Simulation summary

| Compound | Symmetry | System | Theory | Remark | Result | experimental value |
|---|---|---|---|---|---|---|
| MgRhZn | Pm | - | DFT-PBEsol | - | atomic volume 15 Å3/atom | - |
| MgCdSTe | P3m1 | [0001] axis strained uniaxially by +1% | DFT-HSE06 | - | lowest ω_opt(Γ) (< 0 if imaginary) 43.49 cm⁻¹ | - |
| Mg2Cd3S2Se3 | R3m | - | DFT-PBEsol | - | calculated energy band gap 1.0 eV | - |
| Sc3In2GaN6 | P2/m | - | DFT-r2SCAN | without LO-TO splitting | top zone-centre optical mode 638 cm⁻¹ | - |
| CuGaSTe | I212121 | - | DFT-HSE06 | - | calculated smallest valence-to-conduction band gap at the same k-point 1.392 eV; hole effective mass m_h* harmonically averaged over directions 0.277 m₀ | - |
| Ag2ZnSiO4 | I-42m | - | DFT-PBEsol | doubtful | average electronic part of the relative permittivity 5.084; isotropically averaged refractive index n(λ → ∞) 2.255 | - |
| Sr6GeO8 | Fm-3m | - | DFT-r2SCAN | - | average electronic part of the relative permittivity 3.425; isotropically averaged refractive index n(λ → ∞) 1.851; birefringence (n_e − n_o) 0.000 | - |
| In2Al4Se5S | Cm | - | DFT (LDA) | doubtful: it includes the strain energy of another functional's geometry | enthalpy of mixing ΔH_mix from the C2/m end members InAl2S3 and InAl2Se3 -2.933 meV/atom | - |
| RbLiSnCl6 | P312 | biaxially strained by +1.6% in the (0001) plane, cell otherwise fixed | DFT-HSE06 | - | calculated smallest valence-to-conduction band gap at the same k-point 4.488 eV; strain energy E_s 1.643 meV/atom; average of the two in-plane principal stresses (tension taken as positive) 0.517 GPa | - |
| Ti2BP | P63/mmc | - | PET-OMAD-S (machine-learned potential) | - | E_form -0.9 eV per atom | - |
| GaAlN2 | P4/mmm | [100] axis strained uniaxially by -3% | DFT-PBEsol | - | isotropically averaged refractive index n(λ → ∞) 2.525 | - |
| CdZn3SeS2Te | Cm | - | DFT-HSE06 | - | Γ-point frequency of the computational cell's topmost phonon branch 282.8 cm⁻¹; enthalpy of mixing ΔH_mix from the Cm end members CdZn3S3Te and CdZn3Se3Te 5.477 meV/atom | - |
| Ta3WCN3 | Pm | - | DFT (LDA) | - | density of states within about 0.2 eV of the Fermi energy 0.077 states/eV per atom | - |
| Ti4Bi2Sb5As | Amm2 | -2.4% biaxial strain in the (010) plane | r²SCAN+D3(BJ)-ATM | - | atomic volume 21 Å3/atom | - |
| InGa4Sb5 | R3m | -1.2% biaxial strain in the (0001) plane | PBE0 | - | calculated energy band gap 1.1 eV | - |
| Ti4W | I4/m | - | AM05 | - | density of states within about 0.2 eV of the Fermi energy 1.617 states/eV per atom | - |
| Ba2CaSeO6 | Fm-3m | - | mBEEF | - | calculated energy band gap 3.0 eV | - |
| Ag5Sn | R32 | - | vdW-DF3-opt2 | - | E_form 0.0 eV per atom | - |
| LuHAt2 | P63/mmc | under 1 GPa | PET-MAD-S 1.6+D3(BJ) (machine-learned potential) | without LO-TO splitting | top zone-centre optical mode 919 cm⁻¹ | - |
| alpha-boron | - | (0001) biaxial strain, ε = +2.4% | DFT (LDA) | - | atomic volume 7 Å3/atom | unstrained B (R-3m): volume = 7.32 Å³/atom (diffraction) |
| HgSnN2 | I-42d | in the CdSnN2 lattice | PBEsol+SOC | without LO-TO splitting | top zone-centre optical mode 674 cm⁻¹ | - |
| Pt2Ag5 | C2/m | - | PET-OMat-S (machine-learned potential) | - | E_form 0.0 eV per atom | - |
| ZrNi4Au | F-43m | - | PET-OMat-S (machine-learned potential) | - | lowest ω_opt(Γ) (< 0 if imaginary) 119.0 cm⁻¹ | - |
| In4Al3GaO12 | P-1 | - | B3LYP | - | atomic volume 10 Å3/atom | - |
| MgB2SiO6 | R-3 | - | DFT-HSE06 | - | calculated smallest valence-to-conduction band gap at the same k-point 8.035 eV | - |
| Hf4Ga2CN | P-3m1 | - | WC | doubtful: the average over energy may be far from the value at the Fermi level itself, and can even change the other way | density of states within about 0.2 eV of the Fermi energy 0.338 states/eV per atom | - |
| Ti2CoS3 | P6322 | - | DFT-PBEsol | not the ground state | magnetic moment per atom 0.3 Bohr magnetons per atom | - |
| MgZn2O3 | Pmn21 | - | r²SCAN+D4 | - | calculated energy band gap 1.8 eV | MgZn2O3 (alloy, P63mc): band gap = 3.99 eV (film, optical transmission) |
| HfTaSi | Ima2 | - | MS2 | - | density of states within about 0.2 eV of the Fermi energy 0.520 states/eV per atom; energy difference ΔE with respect to the P4/nmm phase 6.30 meV/atom | - |
| NaInPbO4 | I-4 | - | SevenNet-l3i5+D3(BJ) (machine-learned potential) | - | G_Hill 6.81 GPa; VRH-averaged elastic modulus E 19.00 GPa; second-order elastic constant C11 39.17 GPa; second-order elastic constant C12 31.92 GPa; second-order elastic constant C13 29.58 GPa; second-order elastic constant C33 28.62 GPa | - |
| LaZnSi | I-4m2 | - | MACE-MPA-0 (machine-learned potential) | - | atomic volume 22 Å3/atom | - |
| AgRhPbS4 | Imma | - | PBE0-1/3 | - | calculated smallest valence-to-conduction band gap at the same k-point 1.914 eV | - |